First-principles data

| crystal | symmetry | case | experimental value | theory | remark | V/N [Å³ per atom] |
|---|---|---|---|---|---|---|
| Hf2ZnO | Cmcm | - | - | PBEsol | - | 14.6 |
| C7H8N2O2 | P-1 | - | volume 10.10 Å³/atom (223 K, diffraction) | r2SCAN+D3(BJ) | - | 9.2 |
| hafnium tungsten silicide Hf6WSi | Pm-3 | - | - | PBEsol | - | 19.2 |
| manganese sulfide | P63/mmc | - | MnS (F-43m): volume 21.95 Å³/atom (diffraction) | PBEsol | not the ground state | 12.4 |
| Ga4Sb2SnTe | Fmm2 | - | - | MACE-MPA-0 (machine-learned potential) | - | 30.2 |
| WMoSe6 | P3m1 | - | - | PBEsol | - | 29.5 |
| Cd6S5Te | R3 | - | - | PET-MAD-S 1.6+D3(BJ) (machine-learned potential) | - | 26.3 |
| zinc hexafluorotitanate | Fm-3m | at 16 GPa | - | vdW-DF2 | - | 13.6 |